DFT results

Crystal, Space group, System, Functional, Remark, Result, measured
Li3Ag2F5, Immm, -0.8% biaxial strain in the (001) plane, PBEsol, -, lattice constant a 2.850 Å; b-axis length 4.363 Å; c lattice constant 16.67 Å; crystal density 5.313 g cm⁻³; mean nearest-neighbour (NN) spacing 2.035 Å; minimum first-shell distance around Ag 2.293 Å, -
cubic PbCaFeTaO6, F-43m, at p = 12 GPa, PBE, doubtful, lattice constant a 7.669 Å; crystal density 8.541 g cm⁻³; mean nearest-neighbour (NN) spacing 2.049 Å; minimum first-shell distance around O 1.873 Å; longest O bond length in the first coordination shell 1.962 Å; ΔV/V -5.654 %, -
wurtzite CdSe, -, -, LDA, -, lattice constant a 4.260 Å; c lattice constant 6.960 Å; crystal density 5.812 g cm⁻³; mean nearest-neighbour (NN) spacing 2.608 Å; minimum first-shell distance around Se 2.608 Å; longest Se bond length in the first coordination shell 2.612 Å, "a = 6.05 Å, density 5.66 g/cm³"
WVSe2Te2, -, two-dimensional crystal, PBEsol, -, lattice constant a 3.237 Å; b-axis length 6.097 Å; mean nearest-neighbour (NN) spacing 2.572 Å; thickness excluding van der Waals radii 3.914 Å; minimum first-shell distance around W 2.494 Å; longest W bond length in the first coordination shell 2.786 Å, -
rhombohedral LaSb5O12, R-3m, biaxially strained by +1.5% in the (0001) plane, PBEsol, -, lattice constant a 7.419 Å; c lattice constant 16.30 Å; crystal density 6.024 g cm⁻³; mean nearest-neighbour (NN) spacing 2.032 Å; minimum first-shell distance around O 1.985 Å; longest O bond length in the first coordination shell 2.007 Å, "unstrained LaSb5O12 (R-3m): a = 7.271, c = 16.467 Å (293 K, diffraction)"
orthorhombic ScNbN2O, Cmmm, -, PBE, -, lattice constant a 5.509 Å; b-axis length 10.64 Å; c lattice constant 5.634 Å; crystal density 3.659 g cm⁻³; mean nearest-neighbour (NN) spacing 1.957 Å; minimum first-shell distance around Sc 1.873 Å, -
Sn3SiGe2, Imm2, +1% biaxial strain in the (001) plane, PBEsol, -, lattice constant a 4.309 Å; b-axis length 4.335 Å; c lattice constant 18.13 Å; crystal density 5.193 g cm⁻³; mean nearest-neighbour (NN) spacing 2.596 Å; minimum first-shell distance around Si 2.506 Å, -
trigonal Ge3Sn2C3, P3m1, at p = 4 GPa, rev-vdW-DF2, -, lattice constant a 2.958 Å; c lattice constant 16.32 Å; crystal density 6.599 g cm⁻³; mean nearest-neighbour (NN) spacing 2.041 Å; minimum first-shell distance around Sn 2.201 Å; longest Sn bond length in the first coordination shell 2.958 Å, -
trigonal WMoSTe3, P3m1, -1% uniaxial strain parallel to [1-100], rVV10, -, lattice constant a 3.468 Å; c lattice constant 13.84 Å; crystal density 7.952 g cm⁻³; mean nearest-neighbour (NN) spacing 2.656 Å; minimum first-shell distance around Mo 2.737 Å; longest Mo bond length in the first coordination shell 2.750 Å, -
hexagonal indium scandium aluminum oxide (In2ScAlO6), P-6m2, -, PBEsol, -, lattice constant a 3.358 Å; c lattice constant 12.13 Å; crystal density 5.574 g cm⁻³; mean nearest-neighbour (NN) spacing 2.001 Å, -
rock-salt MgSe, Fm-3m, -, r2SCAN, -, lattice constant a 5.464 Å; crystal density 4.205 g cm⁻³; mean nearest-neighbour (NN) spacing 2.732 Å; shortest Mg nearest-neighbor distance 2.732 Å, "a = 5.46 Å (rock salt, 300 K, X-ray diffraction), density 4.21 g/cm³ (rock salt)"
hexagonal ordered Sn1.5Ge1.5N4, P-6, biaxially strained by -3% in the (0001) plane, PBEsol, -, lattice constant a 8.161 Å; c lattice constant 3.272 Å; crystal density 6.037 g cm⁻³; mean nearest-neighbour (NN) spacing 1.882 Å; minimum first-shell distance around N 1.815 Å; longest N bond length in the first coordination shell 2.114 Å, -